First-principles data

- B1 NaH: WC electron band mass 0.47 m_0
- Sc$_{3}$Rh$_{2}$Au [P$\bar{3}$m1]: PET-OMAD-S (machine-learned potential) formation energy per atom -0.9 eV per atom
- TlInS$_{2}$-III [P6$_{3}$/mmc]: PBEsol min. optical phonon freq. at Γ (imag. as negative) 35.11 cm⁻¹, orientation-averaged phonon thermal conductivity at 300 K 1.377 W/mK, κ$_{L}$ perpendicular to c at 300 K 1.494 W/mK, mean κ$_{lat}$ of the monoisotopic crystal at T = 300 K 1.378 W/mK
- Nb$_{2}$Zr$_{2}$CN [P4mm]: PBEsol DOS near E$_{F}$ (about ±0.2 eV) 0.679 states/eV per atom, Voigt–Reuss–Hill shear modulus 84.92 GPa, polycrystalline Young's modulus (Hill) 222.5 GPa, C$_{11}$ 335.1 GPa, C$_{12}$ 157.5 GPa, C$_{13}$ 120.0 GPa
- 3C-GaP, under 1.5 GPa pressure: PET-MAD-S 1.6 (machine-learned potential) volume 20 Å³ per atom; vs measured: GaP (F-43m) at ambient pressure: volume 20.24 Å³/atom (diffraction)
- LiMg [P4/mmm], 1 + 1 superlattice: r²SCAN volume 20 Å³ per atom
- B4 ZnO: PBE0@PBE theoretical energy band gap 3.3 eV; vs measured: band gap 3.2 eV (bulk)
- TiCd [P4/nmm], +3% biaxial strain in the (001) plane, other dimensions held: rev-vdW-DF2 (remark: doubtful) E(ε) − E(0) 18.96 meV per atom